DFT results

Calculations on Sn₂ZnCdCs₄ (space group C2/m, monoclinic) with DFT-PBEsol yield a formation energy of -0.20 eV per atom. With revTPSS, we obtain for PtIrRuMo₃ (space group Amm2, orthorhombic) (at 16 GPa) a density of states within about 0.4 eV of the Fermi level of 0.745 states/eV per atom. Experimentally, unstrained Ga5Pd (I4/mcm) has a band gap of 0 eV (a metal, no gap). With DFT-PBEsol, we obtain for Ga₅Pd (space group I4/mcm, tetragonal) ([110], [001] shear strain component = +2.25%) a computed band gap of 0.00 eV. With PBEsol+DMFT, we obtain for AlIrTiMg (space group F4̄3m, cubic) a largest lasting moment of a d shell in the paramagnet of 0.056 μB and a largest instantaneous moment of a d shell of 1.635 μB. With SevenNet-l3i5 (machine-learned potential), we obtain for In₂CaSiO₆ (space group Cc, monoclinic) a volume of 13.6 Å³ per atom. With DFT-PBEsol, we obtain for HfFeSb (space group P63mc) a volume of 17.4 Å³ per atom. Calculations on CaZnCdWO6 (space group R3) with MACE-MPA-0 (machine-learned potential) yield a bulk modulus of 110 GPa. Calculations on Ge₂PbC₂ (space group Ima2, orthorhombic) with PET-MAD-S 1.6 (machine-learned potential) yield a volume of 17.6 Å³ per atom. Calculations on SiCl₃ (space group R3̄, rhombohedral) ([11̄00], [112̄0] shear strain component = +2.25%) with HSE06+D3 yield an energy relative to the unstrained cell of 0.157 meV/atom and a shear stress of 0.076 GPa. With PBE0-1/3, we obtain for Pb2LiCuS2F2 (space group P-4m2) (-2.4% biaxial strain in the (001) plane) a computed smallest direct gap of 3.542 eV. With DFT (r2SCAN), we obtain for Sn₃In₅ (space group P4/mmm, tetragonal) (remark: doubtful: the k-mesh, or the interpolation on it, may be too coarse) a lattice constant a of 3.519 Å and a lattice constant c of 17.23 Å. Calculations on C₁₀H₄Br₄N₂ (space group Cc, monoclinic) (at 2 GPa) with HISS yield a computed smallest direct gap of 4.484 eV. Calculations on EuGe₃ (space group P6₃/mmc, hexagonal) with PET-OMat-S (machine-learned potential) yield a formation energy of -0.38 eV per atom. Calculations on CoTe (space group P4/nmm, tetragonal) with r2SCAN+rVV10 yield a density of states within about 0.2 eV of the Fermi level of 0.848 states/eV per atom and a mean Fermi velocity of 3.330 10⁵ m/s. Calculations on AlNiCo₈Nb₂ (space group P3m1, trigonal) with SevenNet-0 (machine-learned potential) yield a lowest optical phonon at the zone centre (negative if imaginary) of -49.24 cm⁻¹. With DFT-PBEsol, we obtain for GaCoRuZr (space group F4̄3m, cubic) a bulk modulus of 201 GPa.